DFT results

1. Y2IrAuC (space group P4/mmm): DFT-r2SCAN atomic volume 19.2 A^3/atom
2. TiTa2WN4 (space group P3m1): SCAN+rVV10 atomic volume 10.3 A^3/atom
3. AlB2-type ZrB2 (space group P6/mmm): PET-OMAD-S (machine-learned potential) atomic volume 10.1 A^3/atom; vs measured: volume 10.18 Å³/atom (diffraction)
4. Pd3In (space group Pm-3m), +0.75% equibiaxial strain in (111): OFR2 atomic volume 15.8 A^3/atom
5. HfAuCuIn (space group F-43m): DFT-r2SCAN atomic volume 17.7 A^3/atom
6. AlBN2 (space group R3m): DFT-PBEsol atomic volume 8.2 A^3/atom
7. Nb4B2SnTe (space group P-6m2): DFT-r2SCAN atomic volume 16.7 A^3/atom
8. YSc2InN (space group P4/mmm): AM05 atomic volume 18.9 A^3/atom
9. BaCuSn3 (space group I4mm), -0.5% equibiaxial strain in (100): optB88-vdW atomic volume 27.9 A^3/atom
10. Li2ZnBrCl3 (space group Cm): DFT-r2SCAN atomic volume 23.9 A^3/atom
11. PdAuIn2 (space group P-3m1): DFT (LDA) atomic volume 20.3 A^3/atom
12. SrBeSbH (space group P3m1), +3% uniaxial strain along [0001]: r2SCAN+rVV10 atomic volume 19.4 A^3/atom
13. Cs2PdBr4 (space group I4/mmm): DFT-HSE06 atomic volume 44.3 A^3/atom
14. Y2LuAlS6 (space group R3): DFT (LDA) atomic volume 21.5 A^3/atom
15. Ni2Al (space group Cmc21): DFT-r2SCAN atomic volume 11.6 A^3/atom
16. MgBe2N2 (space group P-3m1): PET-OMat-S+D3(BJ) (machine-learned potential) atomic volume 7.5 A^3/atom; vs measured: volume 7.70 Å³/atom (diffraction)